Q: What does HSE06@PBE give for a 2D form of GeBi2Se2Te2?
A: The calculated smallest direct gap is 0.632 eV.

Task: estimate the GW (G0W0 from PBE) result for YNaF4 (space group R-3m).
Answer: calculated band gap 10.57 eV

Task: estimate the DFT-PBEsol result for TiYGe (space group P4/nmm) (-2.4% biaxial strain in the (001) plane).
Answer: volume 19.7 Å³ per atom
As measured, unstrained TiYGe (P4/nmm) has a volume of 20.85 Å³/atom (diffraction).

Task: estimate the DFT (r2SCAN) result for Mn5CdS (space group P4/mmm).
Answer: density of states within about 0.4 eV of the Fermi level 0.598 states/eV per atom and largest spin moment on one atom 3.762 μB

Task: estimate the DFT-PBEsol result for a 2D form of WSe2 (-1% biaxial strain in its plane).
Answer: ionization potential 5.10 eV

Task: estimate the CHGNet 0.3.0 (machine-learned potential) result for spinel CdIn2O4 (space group Fd-3m) (-2% biaxial strain in the (110) plane).
Answer: volume 14.2 Å³ per atom
Experiment gives unstrained CdIn2O4 (Fd-3m) a volume of 13.75 Å³/atom (diffraction).

Q: What does PET-OMat-S (machine-learned potential) give for HfNbC2 (space group P4/mmm) (+3% biaxial strain in the (001) plane) (remark: without LO-TO splitting)?
A: The top optical phonon is 616 cm⁻¹.

Q: What does DFT-PBEsol give for Ti2LaNaO6 (space group Amm2) (+2.4% biaxial strain in the (010) plane, other dimensions held)?
A: The calculated smallest direct gap is 2.446 eV.

Task: estimate the DFT-PBEsol result for Hg2La (space group P6/mmm).
Answer: density 11.84 g/cm³, mean distance to the nearest neighbour 3.045 Å, lattice constant a 4.988 Å, lattice constant c 3.517 Å and mean distance from the Hg site to its 3 nearest neighbours 2.880 Å
Experimentally, Hg2La (P6/mmm) has a = 4.95, c = 3.63 Å (C32).

Task: estimate the DFT-PBEsol result for BAlNSb (space group Pmm2) (at 6 GPa).
Answer: lattice constant a 2.754 Å, lattice constant b 3.720 Å, lattice constant c 5.305 Å, density 5.303 g/cm³, mean distance to the nearest neighbour 1.864 Å and shortest distance from N to its first shell of neighbours 1.565 Å

Task: estimate the DFT-PBEsol result for FeKSSe (space group Cc) (+2.4% biaxial strain in the (001) plane) (remark: not the ground state).
Answer: density of states within about 0.2 eV of the Fermi level 0.477 states/eV per atom, spin polarisation near the Fermi level 42.31 %, largest spin moment on one atom 2.263 μB, energy relative to the unstrained cell 3.599 meV/atom and mean in-plane stress, positive in tension 0.918 GPa

Q: What does LAK give for RuPd2NiGe2 (space group P-4m2)?
A: The volume is 15.3 Å³ per atom.

Q: What does DFT-PBE give for NiFe7 (space group Im-3m) (+1.6% biaxial strain in the (111) plane, other dimensions held)?
A: The mean distance to the nearest neighbour is 2.476 Å, the shortest distance from Fe to its first shell of neighbours is 2.476 Å and the longest distance from Fe to its first shell of neighbours is 2.512 Å.

Q: What does DFT (r2SCAN) give for SnGeSi2O8 (space group Pm) (-2.25% biaxial strain in the (100) plane)?
A: The volume is 9.0 Å³ per atom.

Task: estimate the DFT-PBEsol result for WV4TaC6 (space group P-6) (+0.8% biaxial strain in the (0001) plane).
Answer: volume 9.8 Å³ per atom

Task: estimate the DFT-PBE result for TiHfS4 (space group I41/amd).
Answer: hole mass (harmonic mean over directions) 0.954 m_e